Computed values

Sc<sub>3</sub>Zr(0001) (P6<sub>3</sub>/mmc, no. 194), 5.1 Å film / GGA-PBEsol / WF: 3.81 eV
CrRh8 (I4/mmm) / PBEsol+DMFT / maximum dynamically screened moment of a d shell in the paramagnetic state: 0.435 Bohr magnetons / largest unscreened (instantaneous) d-shell local moment: 2.202 Bohr magnetons / quasiparticle mass renormalization: 1.243
Ni2AuZn (P4/mmm), Cu substituting for Zn, 1 in 8 / PET-OMat-S (machine-learned potential) / ΔE<sub>sub</sub>: 0.78 eV
BaVSn<sub>2</sub>F<sub>8</sub>(010) (P-1, no. 2), 11.0 Å film / vdW-DF2 (remark: doubtful: it includes the strain energy of another functional's geometry) / specific surface energy: 0.25 J/m²
RhNi4 (I4/mmm), (110) surface, 3.6 Å film / PBEsol+DMFT / maximum dynamically screened moment of a d shell in the paramagnetic state: 0.577 Bohr magnetons / largest unscreened (instantaneous) d-shell local moment: 1.274 Bohr magnetons / quasiparticle mass renormalization: 3.042
Mg<sub>2</sub>Al<sub>2</sub>Se<sub>5</sub> (P-3m1, no. 164), Zn<sub>Al</sub>, 1 in 8 / HSE06+D3(BJ) / computed maximum gap around the Fermi energy: 2.370 eV / computed energy separation between the highest filled and lowest empty states: 0.000 eV
V<sub>2</sub>CrB<sub>6</sub> (P6/mmm, no. 191), Zr<sub>V</sub>, 1 in 12 / r²SCAN / near-Fermi-level density of states (DOS, window half-width ≈ 0.4 eV): 0.368 states/eV per atom / spin polarization ratio near the Fermi energy: 0.31 % / largest atomic spin magnetic moment: 1.986 Bohr magnetons
ordered Hf<sub>0.25</sub>Zr<sub>0.75</sub>Bi (Pmmn, no. 59) / LDA / near-Fermi-level density of states (DOS, window half-width ≈ 0.4 eV): 0.609 states/eV per atom
TaMo<sub>3</sub>Se<sub>6</sub>Te<sub>2</sub> (P1, no. 1) / MGGAC / near-Fermi-level density of states (DOS, window half-width ≈ 0.4 eV): 0.350 states/eV per atom
In<sub>4</sub>NPAs<sub>2</sub> (Pmm2, no. 25) / r²SCAN / a: 4.083 angstrom / lattice constant b: 8.232 angstrom / c lattice constant: 5.725 angstrom / density ρ: 5.645 g/cm^3 / mean distance to the closest neighbouring atom: 2.397 angstrom / mean In NN distance: 2.316 angstrom
TiNb(110) (I4/mmm, no. 139), 11.4 Å film / r2SCAN+SOC / WF: 3.42 eV
Zr<sub>8</sub>In<sub>2</sub>C<sub>3</sub>N<sub>3</sub> (P-3m1, no. 164) / r2SCAN+SOC / near-Fermi-level density of states (DOS, window half-width ≈ 0.4 eV): 0.253 states/eV per atom
NiCl<sub>2</sub> (P6<sub>3</sub>mc, no. 186) / HSE / computed maximum gap around the Fermi energy: 4.126 eV / computed energy separation between the highest filled and lowest empty states: 4.126 eV / largest atomic spin magnetic moment: 1.675 Bohr magnetons [measured: NiCl2 (R-3m): band gap = 4.7 eV (single crystal, 100 K, photoconductivity), ordered moment = 2.11 μB (for Ni)]
In<sub>2</sub>Al (Fddd, no. 70), neutral Vac<sub>In</sub> (13-fold site), 36-atom cell / GGA-PBEsol / near-Fermi-level density of states (DOS, window half-width ≈ 0.4 eV): 0.455 states/eV per atom
BaSrScTiO<sub>6</sub> (F-43m, no. 216) / MACE-MPA-0 (machine-learned potential) / B<sub>0</sub>: 143 GPa
RhPdZnAl (P4mm, no. 99) / HSE / near-Fermi-level density of states (DOS, window half-width ≈ 0.2 eV): 0.216 states/eV per atom / Fermi velocity averaged over the Fermi surface: 8.320 10⁵ m/s
Zr4TeSe3 (Pmm2) / r²SCAN / formation energy per atom: -1.31 eV atom⁻¹
Ga<sub>6</sub>Al<sub>2</sub>P<sub>3</sub>As<sub>5</sub> (Pm, no. 6) / r²SCAN / a: 7.908 angstrom / lattice constant b: 3.953 angstrom / c lattice constant: 11.17 angstrom
Hf<sub>4</sub>SbAs<sub>2</sub>P (P-6m2, no. 187) / HSE / computed band gap: 0.00 eV
Hg<sub>2</sub>Zn<sub>5</sub>S<sub>6</sub>Te (R3m, no. 160), F<sub>S</sub> (site 2 of 6), 1 in 18 / HSE / computed energy separation between the highest filled and lowest empty states: 0.000 eV
GaAl<sub>2</sub>P<sub>3</sub> (Cc, no. 9) / HSE / isotropic shear modulus μ (Hill approximation): 53.22 GPa / Young's modulus (Voigt–Reuss–Hill average): 133.3 GPa / Poisson's ratio from the Hill-averaged bulk and shear moduli: 0.252 / H<sub>V</sub> (empirical estimate): 8.037 GPa / longitudinal wave speed c<sub>L</sub> in a polycrystal: 7.393 km/s / transverse elastic wave velocity in the polycrystal: 4.257 km/s
AuCoS2 (R-3m), (10-10) surface, 5.7 Å film / PBEsol+DMFT / maximum dynamically screened moment of a d shell in the paramagnetic state: 0.349 Bohr magnetons / largest unscreened (instantaneous) d-shell local moment: 1.428 Bohr magnetons / quasiparticle mass renormalization: 1.374
wolframite-type iron(II) molybdate, (110) surface, t$_{film}$ = 10.7 Å / HSE (remark: doubtful: the run may have ended in a false, metastable or unconverged electronic or spin state) / magnetic moment: 0.56 μB per atom
AlAsSe3 (C2/m), neutral Al vacancy, 30-atom cell / HISS / computed maximum gap around the Fermi energy: 1.012 eV / computed energy separation between the highest filled and lowest empty states: 0.548 eV / cell spin magnetic moment: 1 Bohr magnetons / largest atomic spin magnetic moment: 0.295 Bohr magnetons
TiMo<sub>3</sub>(100) (Cmmm, no. 65), 9.4 Å film / BEEF-vdW / WF: 3.96 eV
CdPSe<sub>2</sub>S, nanosheet / GGA-PBEsol / ionisation energy: 5.70 eV
MnS<sub>6</sub>F<sub>2</sub> (C2/m, no. 12), nanosheet, 1 layer / HSE12s (remark: not the ground state) / magnetic moment: 0.56 μB per atom
Hf3ZrSe8 (R-3m) / LDA (remark: doubtful: it includes the strain energy of another functional's geometry) / energy relative to the composition-weighted average of ZrSe<sub>2</sub> and HfSe<sub>2</sub> in their R-3m forms: 0.239 meV per atom
CaTi2O4-type FeCr<sub>2</sub>O<sub>4</sub>, neutral Cr<sub>Fe</sub>, 42-atom cell / HSE (remark: doubtful) / computed maximum gap around the Fermi energy: 2.654 eV [measured: undoped FeCr2O4 (Fddd): band gap = 2.5 eV (single crystal, 10 K, optical conductivity onset from reflectivity)]
4H(a)-TaSe<sub>2</sub>, Mg<sub>Ta</sub> (site 3 of 3), 1 in 16 / r2SCAN+D3(BJ) / a: 3.459 angstrom / c lattice constant: 25.70 angstrom / doped-site bond distance d<sub>avg</sub>, averaged over the 6 nearest neighbours: 2.669 angstrom / ΔV/V (per-atom volumes): 0.693 %
BaCaCuBiO<sub>5</sub> (P4mm, no. 99), Cl<sub>O</sub> (4-fold site), 1 in 20 / r2SCAN+D3(BJ)-ATM (remark: doubtful) / cell spin magnetic moment: 1.298 Bohr magnetons
TaPt<sub>2</sub>S<sub>5</sub>Te (Cm, no. 8) / LDA (remark: doubtful: it includes the strain energy of another functional's geometry) / formation energy per atom: -0.68 eV atom⁻¹